DFT results

Ni<sub>3</sub>Sb<sub>2</sub>As<sub>2</sub> (#14)
functional: r2SCAN+rVV10
calculated band gap: 0.0 eV

thallium indium selenide TlInSe, (100) film, ≈11-Å-thick layer with the outermost Tl substituted by Cs, indices in the ordered crystal's lattice basis
functional: vdW-DF2
calculated band gap: 0.4 eV

Sr2BiSbO2S3 (Cm)
functional: DFT-HSE06
calculated band gap: 1.9 eV

HfNi7As2 (I4/mmm)
functional: DFT-HSE06
calculated band gap: 0.0 eV

Mn<sub>5</sub>Fe<sub>2</sub>Ni<sub>3</sub> intermetallic (#65), (110) face, t<sub>film</sub> = 9.3 Å
functional: DFT-r2SCAN
calculated band gap: 0.0 eV

CoPbO₆At (P312, trigonal)
functional: DFT-HSE06
calculated band gap: 1.4 eV

titanium gallium aluminum nitride Ti<sub>4</sub>GaAlN<sub>2</sub> (#187)
functional: r2SCAN+D3(BJ)-ATM+SOC
calculated band gap: 0.0 eV

nickel aluminum sulfide NiAlS<sub>2</sub> (#122), (110) face, t<sub>film</sub> = 5.5 Å
functional: DFT-HSE06
remark: doubtful
calculated band gap: 1.5 eV

hafnium titanium nitride HfTi<sub>3</sub>N (#38)
functional: DFT-r2SCAN
calculated band gap: 0.0 eV

Ba2CaUO6 (P21/c), (010) surface, 6.1 Å film
functional: DFT-r2SCAN
calculated band gap: 1.6 eV

CoNdAsO (#129)
functional: PBEsol+DMFT
remark: 4f levels left out
calculated band gap: 0.0 eV
experiment: band gap 0 eV (metallic, no gap)

AgCu intermetallic (#129), (100) face, t<sub>film</sub> = 7.1 Å
functional: DFT-HSE06
calculated band gap: 0.0 eV

Au4Cu (I4/m)
functional: DFT-r2SCAN
calculated band gap: 0.0 eV

titanium indium nitride Ti<sub>3</sub>InN (#166)
functional: DFT-r2SCAN
calculated band gap: 0.0 eV

NbW<sub>8</sub> intermetallic (#139), (100) face, t<sub>film</sub> = 9.5 Å
functional: HSE12
calculated band gap: 0.0 eV

MgAu8Al2 (C2/m), (110) surface, 7.7 Å film
functional: DFT-HSE06
calculated band gap: 0.0 eV

HfIrCoAl intermetallic (#216), (110) face, t<sub>film</sub> = 4.3 Å
functional: DFT-r2SCAN
calculated band gap: 0.0 eV

Rh2Pt7 (P-31m)
functional: v2-sregTM
calculated band gap: 0.0 eV

Ti<sub>2</sub>TaZn<sub>6</sub> intermetallic (#191), (10-10) face, t<sub>film</sub> = 18.9 Å
functional: PBEsol+DMFT
calculated band gap: 0.0 eV

calcium chromium boride CaCr<sub>2</sub>B<sub>6</sub> (#71)
functional: PBEsol+DMFT
calculated band gap: 0.0 eV

YScAu<sub>2</sub>Ga<sub>2</sub> intermetallic (#164)
functional: HISS
calculated band gap: 0.0 eV

Zr<sub>5</sub>Ru<sub>4</sub>Ni intermetallic (#123), (110) face, t<sub>film</sub> = 9.1 Å
functional: HSE12s
calculated band gap: 0.0 eV

TiMnAl2 (P4/mmm), (110) surface, 5.9 Å film
functional: SOGGA
remark: doubtful
calculated band gap: 0.0 eV

Co2Cu5 (Immm)
functional: HISS
calculated band gap: 0.0 eV